Crystal & Space group & System & Method & Remark & Result & observed \\
\hline
Ba$_2$Lu$_2$O$_5$ & Ima2, #46 & P substituting for O (PO) (site 1 of 3), substituted fraction x = 1/20 & DFT-HSE06 & - & calculated widest DOS gap near the Fermi level E$_F$ 2.027 eV; calculated energy of the lowest unoccupied state relative to the highest occupied state 2.027 eV; net spin magnetization integrated over the cell 1 μB; maximum local spin moment 0.565 μB & - \\
ZnTiN$_2$ & I$\bar{4}$2d, #122 & neutral Ti vacancy (VTi), simulation box of 40 atoms & DD-RSH-CAM & doubtful & calculated widest DOS gap near the Fermi level E$_F$ 1.837 eV & - \\
Rb$_2$SeF$_4$Br$_2$ & I4/mmm, #139 & Cs substituting for Rb (CsRb), substituted fraction x = 1/8 & DFT-PBEsol & - & calculated widest DOS gap near the Fermi level E$_F$ 2.189 eV; calculated energy of the lowest unoccupied state relative to the highest occupied state 2.189 eV & - \\
orthorhombic-II HfO$_2$ & - & Ru substituting for Hf (RuHf), substituted fraction x = 1/8 & DFT-HSE06 & - & calculated widest DOS gap near the Fermi level E$_F$ 2.225 eV; calculated energy of the lowest unoccupied state relative to the highest occupied state 2.225 eV; net spin magnetization integrated over the cell 2 μB & undoped HfO2 (monoclinic, P21/c): band gap = 5.7 eV \\
6H-perovskite Ba$_3$LaRu$_2$O$_9$ & - & - & DFT-HSE06 & - & calculated widest DOS gap near the Fermi level E$_F$ 1.435 eV; calculated energy of the lowest unoccupied state relative to the highest occupied state 0.000 eV; maximum local spin moment 1.055 μB & ordered moment = 1.4 μB (6-layer polytype, for Ru, 1.6 K, neutron powder diffraction) \\
Ga$_5$Al$_3$AsSb$_7$ & Pmm2, #25 & - & PBE0 & - & calculated widest DOS gap near the Fermi level E$_F$ 1.561 eV; calculated energy of the lowest unoccupied state relative to the highest occupied state 1.561 eV & - \\
KNa2Au3P2 & R-3m & - & DFT-PBEsol & - & calculated widest DOS gap near the Fermi level E$_F$ 0.238 eV; calculated energy of the lowest unoccupied state relative to the highest occupied state 0.238 eV & - \\
CdHgZn$_2$Se$_4$ & P1, #1 & neutral Se vacancy (VSe) (next to 1 Hg and 3 Zn), simulation box of 32 atoms & DFT (LDA) & - & calculated widest DOS gap near the Fermi level E$_F$ 0.613 eV; calculated energy of the lowest unoccupied state relative to the highest occupied state 0.613 eV & - \\
InGaB$_2$As$_4$ & P1, #1 & Si substituting for Ga (SiGa), substituted fraction x = 1/4 & DFT-HSE06 & - & calculated widest DOS gap near the Fermi level E$_F$ 0.307 eV; calculated energy of the lowest unoccupied state relative to the highest occupied state 0.000 eV & - \\
wurtz-stannite Cu$_2$CdSnS$_4$ & - & Zn substituting for Cd (ZnCd), substituted fraction x = 1/4 & DFT-HSE06 & doubtful & calculated widest DOS gap near the Fermi level E$_F$ 1.284 eV & undoped Cu2CdSnS4 (I-42m): band gap = 1.41 eV \\
GaAl$_3$As$_3$Sb & P3m1, #156 & neutral As vacancy (VAs) (next to 3 Al and 1 Ga), simulation box of 32 atoms & DFT-HSE06 & - & calculated widest DOS gap near the Fermi level E$_F$ 0.290 eV; calculated energy of the lowest unoccupied state relative to the highest occupied state 0.000 eV & - \\
Ca$_3$V$_2$O$_8$ & C2/m, #12 & Sb substituting for vanadium (Sb$_\text{V}$), substituted fraction x = 1/8 & DD-r2SCANH & - & calculated widest DOS gap near the Fermi level E$_F$ 6.495 eV; calculated energy of the lowest unoccupied state relative to the highest occupied state 6.495 eV & undoped Ca3V2O8 (R3c): optical gap = 3.5 eV (fundamental absorption boundary, optical absorption) \\